WCuAl4 [P4/mmm] by LDA => volume 17 Å³ per atom
CeFe2Si2 [#139] by SevenNet-l3i5 (machine-learned potential) => volume 15 Å³ per atom
α-Sn [#227] by r2SCAN => volume 35 Å³ per atom; vs observed: volume = 34.19 Å³/atom (diffraction)
SrFeCoSi2 [#22] by HSE06 => volume 17 Å³ per atom
ordered Ga0.5Al0.5P [#115], (001)-plane biaxial strain: +1% by GFN1-xTB (tight binding) => volume 22 Å³ per atom
Ta3W2Ru [#123] by SevenNet-l3i5 (machine-learned potential) => volume 17 Å³ per atom
BaAuO2 [#194] by HSE06 => volume 23 Å³ per atom
LaGaSeS [#6] by r2SCAN => volume 24 Å³ per atom
Mg4STe3 [Amm2] by TM => volume 30 Å³ per atom
BaSrCdAs2 [#36] by PET-OMAD-S+D3(BJ) (machine-learned potential) => volume 28 Å³ per atom
ordered Sc0.25Ga0.25Al0.5N [#25] by r2SCAN+SOC => volume 12 Å³ per atom
Hf6N2O [P-31m] by PBEsol => volume 15 Å³ per atom
AuAg4In3 [#187] by HSE06 => volume 21 Å³ per atom
RbSc2Br7 [#65] by r2SCAN => volume 32 Å³ per atom
YZrAg4 [#65] by PET-OMat-S (machine-learned potential) => volume 20 Å³ per atom
Cd2Sn2BiAs3 [#5] by r2SCANh => volume 30 Å³ per atom